Cu substituting for Zn in BeZnS2 in I-42d (1 in 8) was studied in MS-B86bl (remark: doubtful), where its total spin magnetic moment of the cell equals 0.997 μ_B.

Within HSE06 hybrid DFT, ordered Ir₄CuAl₂.₅Ga₀.₅ in Amm2 is found to have a calculated band-gap energy of 0.00 eV.

Within rVV10, a two-dimensional structure of SrGe₂P₂ in R3̄m (2 layers) is found to have a cleavage energy Ecl of 0.74 J/m^2.

In substituting for Sn (site 3 of 3) in Pb5Sn3S4Se4 in Pmm2 (1 in 6) was studied in r2SCAN meta-GGA, where its substitutional energy equals 0.00 eV.

Within HSE06 hybrid DFT, a (010)-oriented surface of Ni₂GaS₃ (nickel gallium sulfide) in Cc (16.2 Å film) is found to have a work function φ of 5.62 eV.

Co_Ni (site 1 of 2) in MgNi₂IrO₆ (magnesium nickel iridium oxide) in R3 (1 in 8) was studied in GGA-PBEsol, where its substitutional energy equals -0.55 eV.

Within optB88-vdW, Zr₃SSe₃Te₂ in Cm is found to have a density of states within about 0.4 eV of the Fermi energy of 0.182 states/eV per atom.

Within GGA-PBEsol, LaCoIrGe₂ (lanthanum cobalt iridium germanide) in I4̄m2 (remark: without LO-TO splitting) is found to have a highest-frequency Γ mode without LO–TO splitting of 269 cm-1.

Within PET-OMat-S (machine-learned potential), Ca6AuZn5 in Cmmm is found to have a K0 of 33 GPa.

Within r2SCAN meta-GGA, a (110)-oriented surface of Ba-Mg-In compound Ba₄MgIn in P4/mmm (6.0 Å film) is found to have a surface energy of 0.38 J/m^2.

A (110)-oriented surface of Ti₃GaO (titanium gallium oxide) in Cmcm (8.9 Å film) was studied in r2SCAN meta-GGA, where its mean nearest-neighbour distance equals 2.150 Å, its slab thickness between the outermost nuclei equals 7.770 Å and its minimum distance between any two atoms equals 1.953 Å.

Within rev-vdW-DF2, a two-dimensional structure of α-titanium trichloride in R3̄ (2 layers) is found to have a cleavage energy Ecl of 0.24 J/m^2.

Nb_Cu in chalcopyrite copper aluminum ditelluride (1 in 8) was studied in MS-B86bl (remark: doubtful: it includes the strain energy of another functional's geometry), where its substitutional energy equals 2.82 eV.

Within HSE06 hybrid DFT, BiMnSe3 in P21/m is found to have a calculated band-gap energy of 0.00 eV.

A (001)-oriented surface of ZrPdSb (zirconium palladium antimonide) in Pnma (7.9 Å film) was studied in HSE06 hybrid DFT, where its work function φ equals 3.66 eV.

PbN₃Br in Pnma was studied in GGA-PBEsol, where its calculated band-gap energy equals 2.49 eV.

The (11-20) surface of Pt3Cu in R-3m (6.8 Å film) was studied in optPBE-vdW, where its work function φ equals 5.08 eV.

Within HSEsol, the ordered In₀.₈Al₀.₂P (100) surface in I4̄m2 (6.1 Å film) is found to have a calculated band-gap energy of 1.09 eV. In experiments on In0.8Al0.2P (P63mc), the band gap is 1.8 eV (nanostructure, 300 K, broad cathodoluminescence peak assigned to the shell).

A (110)-oriented surface of Y-Cu-Ga compound Y₅Cu₄Ga in P4/mmm (7.3 Å film) was studied in GGA-PBEsol, where its work function φ equals 3.37 eV.

A neutral N vacancy (next to 3 Al and 1 Ga) in GaAl2N2As in P1 (24-atom cell, from the pure elements) was studied in r2SCAN meta-GGA (remark: doubtful), where its formation energy E_f equals 4.18 eV.

Within PBE0, Cs₂Au₂SnS₄ (cesium gold tin sulfide) in Fddd is found to have a calculated largest Eg near the Fermi energy of 3.795 eV and a calculated electronic gap between occupied and empty levels of 3.795 eV.

Within r2SCAN+rVV10, Nb₂CSSe in P3m1 is found to have a density of states within about 0.2 eV of the Fermi energy of 0.225 states/eV per atom.

Re_Bi in kawazulite (Bi₂Te₂Se) (1 in 14) was studied in DFT-LDA, where its total spin magnetic moment of the cell equals 2 μ_B and its maximum spin magnetic moment on a single atom equals 1.287 μ_B.

Within r2SCAN+SOC, a (100)-oriented surface of YScSb (yttrium scandium antimonide) in P4/nmm (6.4 Å film) is found to have a density of states within about 0.2 eV of the Fermi energy of 1.269 states/eV per atom.

the Rh-Pd compound Rh₃Pd in P4/mmm was studied in HISS, where its calculated band-gap energy equals 0.00 eV.

Na substituting for Ge in A15 V3Ge in Pm-3n (1 in 8) was studied in optPBE-vdW, where its density of states within about 0.4 eV of the Fermi energy equals 1.262 states/eV per atom.

Within GGA-PBEsol, CrMn2C in Cmcm is found to have a cell volume per atom of 9.0 Å3/atom.

the Ag-Cu compound Ag₉Cu in P4/m was studied in EAM (force field), where its K0 equals 107 GPa.

A two-dimensional structure of Ti₂MnTe₆ (titanium manganese telluride) was studied in DFT-LDA, where its density of states within about 0.4 eV of the Fermi energy equals 0.554 states/eV per atom, its spin polarisation of the electronic states near the Fermi level equals -19.23 % and its maximum spin magnetic moment on a single atom equals 2.552 μ_B.

Neutral V_Y in K₂YSbTe₄ in P2/m (32-atom cell) was studied in r2SCAN meta-GGA (remark: doubtful: the moment doesn't fit the electron count, so bands are partly filled on this k-mesh), where its total spin magnetic moment of the cell equals 2.861 μ_B and its maximum spin magnetic moment on a single atom equals 0.169 μ_B.

La2YLuO4Te2 in Amm2 was studied in TM (remark: doubtful: the cell isn't fully relaxed), where its cell volume per atom equals 20.0 Å3/atom.

Within HISS, ordered SnTe₀.₇₅Se₀.₂₅ in Pm3̄m is found to have a cell volume per atom of 30.7 Å3/atom.